Calculated properties

| crystal | symmetry | system | measured | theory | result |
|---|---|---|---|---|---|
| HfSn₃O₆ | #123 | - | - | PBE | calculated band gap 1.83 eV |
| SbCl3 | R-3 | - | - | MS2 | calculated band gap 3.61 eV |
| MgZn3Se4 | R-3m | - | - | r2SCAN | energy of formation -0.75 eV/atom |
| ZrTi₅N₆ | #12 | -1.2% [100] uniaxial strain | - | PET-OMat-S (machine-learned potential) | volume 10.0 Å³/atom |
| Nb2TiRe | P2/m | -1.2% biaxial strain in the (001) plane | - | PET-OMAD-S (machine-learned potential) | energy relative to the unstrained cell 3.370 meV/atom; mean in-plane stress, positive in tension -2.824 GPa |
| Pd₃In₃Sn₂ | #160 | - | - | PET-OMat-S (machine-learned potential) | energy of formation -0.25 eV/atom |
| In₄TeSe₂S | #42 | -3% equibiaxial strain in (001) | - | PBEsol | volume 26.1 Å³/atom |
| MgHgSeTe | #160 | - | - | PBEsol | lattice constant a 4.436 Å; lattice constant c 21.45 Å; density 5.879 g/cm³; mean distance to the nearest neighbour 2.677 Å |
| Zn₂TeSe | #156 | - | - | MACE-MPA-0 (machine-learned potential) | shear modulus (Hill average) 21.52 GPa; Young's modulus (Hill average) 56.24 GPa; elastic constant C11 78.63 GPa; elastic constant C12 37.94 GPa; elastic constant C13 27.13 GPa; elastic constant C33 94.51 GPa |
| PdBrI | R3m | on the lattice of NiBrI | - | PBE | density of states within about 0.4 eV of the Fermi level 1.152 states/eV per atom |
| MgPbS₂ | #115 | - | - | WC | volume 28.9 Å³/atom |
| Zn₄SSeTe₂ | #8 | - | - | PBE | volume 25.9 Å³/atom |
| L12 trinickel silicide | - | pressurized to 10 GPa | - | GFN1-xTB (tight binding) | volume 11.2 Å³/atom |
| RuCoSi₄ | #166 | pressurized to 5 GPa | - | LDA | density of states within about 0.2 eV of the Fermi level 0.342 states/eV per atom |
| PbPS₃ | - | freestanding sheet, same cell size and shape as SnPS₃ | - | SCAN | electron affinity 4.00 eV |
| ScAlO₃ (scandium aluminate) | #161 | - | ScAlO3 (Pnma): bulk modulus 218 GPa (isothermal equation of state from diffraction to 5.2 GPa) | SevenNet-0 (machine-learned potential) | bulk modulus 184 GPa |